First-principles data

1. θ-tantalum nitride (P6̄m2): DFT (PBE) cell volume per atom 11.0 Å³/atom [experimental value: volume = 10.78 Å³/atom (diffraction)]
2. Ag1 Al1 Cd2 S4 (Pmn2₁), +3% biaxial strain parallel to (001): MACE-MPA-0 (machine-learned potential) cell volume per atom 25.0 Å³/atom
3. Ag2 Al6 Co2 Cu1 Ni1 (Pmm2): MACE-MPA-0 (machine-learned potential) cell volume per atom 13.5 Å³/atom
4. Al2 O6 Pb1 Sr1 (I4̄2m): r2SCAN meta-GGA cell volume per atom 10.6 Å³/atom
5. WMo2N3 (P-3m1), +1% uniaxial strain along [0001]: PET-OMat-S (machine-learned potential) cell volume per atom 10.1 Å³/atom
6. germanium telluride (F4̄3m): DFT (PBEsol) cell volume per atom 37.9 Å³/atom [experimental value: GeTe (Fm-3m): volume = 27.16 Å³/atom (diffraction)]
7. simple cubic antimony: PBE+D3 cell volume per atom 30.1 Å³/atom [experimental value: volume = 31.55 Å³/atom (diffraction)]
8. Hg1 Se3 Zn2 (Immm): MACE-MPA-0 (machine-learned potential) cell volume per atom 21.3 Å³/atom
9. O8 Ru1 Ti1 V2 (Imm2): DFT-LDA cell volume per atom 9.7 Å³/atom
10. NiAs-type ScTe (P63/mmc): DFT (PBEsol) cell volume per atom 24.6 Å³/atom
11. Sn3 Y1 (Fm3̄m), under 3 GPa: DFT (PBEsol) cell volume per atom 25.4 Å³/atom
12. PdPtCo2O4 (C2/m), +1% biaxial strain in the (010) plane: DFT-LDA cell volume per atom 9.9 Å³/atom
13. wurtzite MgSe (P63mc): DFT (PBE) cell volume per atom 27.0 Å³/atom
14. NbSi2O6 (C222): DFT (PBE) cell volume per atom 16.7 Å³/atom
15. rutile tin dioxide: r2SCAN meta-GGA cell volume per atom 12.1 Å³/atom [experimental value: volume = 11.97 Å³/atom (diffraction)]
16. elpasolite-type Cs₂AgInF₆, uniaxially strained by +3% along [001]: MACE-MPA-0 (machine-learned potential) cell volume per atom 20.0 Å³/atom
17. La3 O6 Y1 (P3m1): SevenNet-0 (machine-learned potential) cell volume per atom 15.9 Å³/atom
18. super-tetragonal bismuth ferrite: rev-vdW-DF2 cell volume per atom 13.1 Å³/atom [experimental value: BiFeO3 (R3c): volume = 12.36 Å³/atom (296 K, diffraction)]
19. lithium tantalate (Pnma): SevenNet-l3i5+D3(BJ) (machine-learned potential) cell volume per atom 10.1 Å³/atom [experimental value: LiTaO3 (R3c): volume = 10.56 Å³/atom (diffraction)]
20. fcc palladium, uniaxially strained by +1% along [111]: PET-OMAD-S (machine-learned potential) cell volume per atom 14.6 Å³/atom [experimental value: unstrained Pd (Fm-3m): volume = 14.75 Å³/atom (diffraction)]
21. Ba2HfPbO6 (P4/mmm), at 8 GPa: DFT (PBEsol) cell volume per atom 14.2 Å³/atom
22. Hf2 Nb1 O8 Sc1 (Cmm2): MACE-MPA-0 (machine-learned potential) cell volume per atom 12.5 Å³/atom
23. N2 Ta1 V1 (P3m1): DFT (PBE) cell volume per atom 12.0 Å³/atom
24. Ba3 Hf2 O9 Ti1 (P4/mmm): DFT (PBEsol) cell volume per atom 13.9 Å³/atom